Formula  Symmetry  System  Method  Remark  Result  measured
LiYBr4  C2/m, monoclinic  -  PET-MAD-S 1.6+D3(BJ) (machine-learned potential)  -  V/N 29.2 Å3/atom  -
Zn6Te5S  Cm, monoclinic  under biaxial strain of +2% in the (001) plane, other dimensions fixed  HSE06+D3(BJ)  -  theoretical minimum direct energy gap 1.260 eV; strain energy 7.305 meV per atom; average in-plane normal stress (+ tensile, − compressive) 2.221 GPa  -
CuCd2GaSe4  I-42m  -  DFT-LDA  doubtful: it includes the strain energy of another functional's geometry  ΔH_f -0.47 eV atom⁻¹  -
half-Heusler HfPdSn  -  -  revM11  -  theoretical band gap 4.18 eV  -
SnSi4C  Imm2  at 4 GPa  r2SCAN+SOC  -  V/N 17.9 Å3/atom  -
HP-clinoenstatite magnesium metasilicate  -  P = 8 GPa  r2SCAN meta-GGA  -  V/N 9.5 Å3/atom  MgSiO3 (Pbca) at ambient pressure: volume = 10.43 Å³/atom (diffraction)
Ge2BO3Br  P321, trigonal  -  DSH  -  theoretical band gap 4.50 eV  -
rutile-type zirconium dioxide  -  P = 8 GPa  HSE06+BSE  -  binding energy of the lowest Q = 0 exciton 0.388 eV; refractive index at 589 nm including excitonic effects 2.267  ZrO2 (phase not stated) at ambient pressure: refractive index = 2.2 (average index)